Calculated properties

[DFT (PBE)] HfSi3O8 (Fmm2), at 6 GPa: mean atomic volume = 19 Å³ per atom
[optB88-vdW] PtAgCuAl (No. 47), +0.8% [010] uniaxial strain: near-Fermi-level density of states (DOS, window half-width ≈ 0.2 eV) = 0.367 states/eV per atom, Fermi-surface average of vF = 7.371 10⁵ m/s, strain energy = 0.183 meV/atom, σ (uniaxial, tension positive) = 0.469 GPa
[DFT-LDA] rock-salt SnSb (No. 225): single-crystal elastic constant C44 = 17.76 GPa, VRH Poisson's ratio = 0.291, longitudinal sound velocity vl (polycrystalline) = 3.816 km/s, transverse sound velocity vt of the polycrystalline aggregate = 2.071 km/s, elastic Debye temperature θD = 226.5 K; vs measured: SnSb (rhombohedral, incommensurately modulated superlattice, R-3m): Debye temperature = 208 K (calorimetric, specific heat)
[EAM (force field)] PtNiCu2 (No. 160), (10-10) plane strained biaxially by +1%: strain energy = 1.476 meV/atom, mean in-plane stress σ∥ (positive = tensile) = 1.902 GPa